Calculated properties

Calculations on PdHgCu₃ (space group C2/c, no. 15) with PBEsol yield a lowest optical phonon at the zone centre (negative if imaginary) of 37.89 cm⁻¹.

With r2SCAN, we obtain for InGeBi (space group Pnma, no. 62) a formation energy of 0.27 eV per atom.

With rev-vdW-DF2, we obtain for Nb₄Te₇Se (space group Cm, no. 8) a volume of 26.3 Å³ per atom.

With r2SCAN, we obtain for Rb₂K₂Ag₂AsP (space group P1, no. 1) (P1 ordering, 50% unlike pairs) a density of 3.882 g/cm³, a mean distance to the nearest neighbour of 2.949 Å, a lattice constant a of 8.742 Å, a lattice constant b of 8.950 Å and a lattice constant c of 9.969 Å.

Calculations on Ca₃Au₂Mg₂Sb₄ (space group P-3m1, no. 164) with PBEsol yield a volume of 26.2 Å³ per atom.

With PBEsol, we obtain for MgFeIr (space group Imma, no. 74) (ferromagnetic alignment) a density of states within about 0.4 eV of the Fermi level of 0.821 states/eV per atom, a spin polarisation near the Fermi level of -16.99 % and a largest spin moment on one atom of 2.025 μB.

As measured, unstrained MnSeO4 (Pnma) has a volume of 13.39 Å³/atom (diffraction). Calculations on MnSeO₄ (manganese selenate) (space group Cmcm, no. 63) (ε_biax = -2.25% in the (001) plane) with r2SCAN yield a volume of 12.9 Å³ per atom.

With SCAN, we obtain for RuBi₂ (space group Pnnm, no. 58) a formation energy of 0.12 eV per atom.

Calculations on VZrS₂Se₂ (space group P-3m1, no. 164) (at a pressure of 3 GPa) with LDA yield a magnetic moment of 0.11 μB per atom.

Calculations on Hf₂VIn (space group P4/mmm, no. 123) with PBEsol yield a reflectance at 589 nm of 53.38 %, a refractive index at 589 nm of 4.519, an extinction coefficient at 589 nm of 2.883, a refractive index at 193 nm of 1.108 and an extinction coefficient at 193 nm of 2.098.

With MACE-MPA-0 (machine-learned potential), we obtain for MnCr₂GeSe₆ (space group R3, no. 146) a lowest optical phonon at the zone centre (negative if imaginary) of 72.38 cm⁻¹.

Experiment gives Ge0.9Sn0.1 (alloy, Fd-3m) a smallest direct gap of 0.53 eV (film, 59 nm, 82 K, photovoltage spectroscopy). With PBEsol, we obtain for Ge9Sn (space group I-4) (+1.6% biaxial strain in the (001) plane) a calculated band gap of 0.00 eV.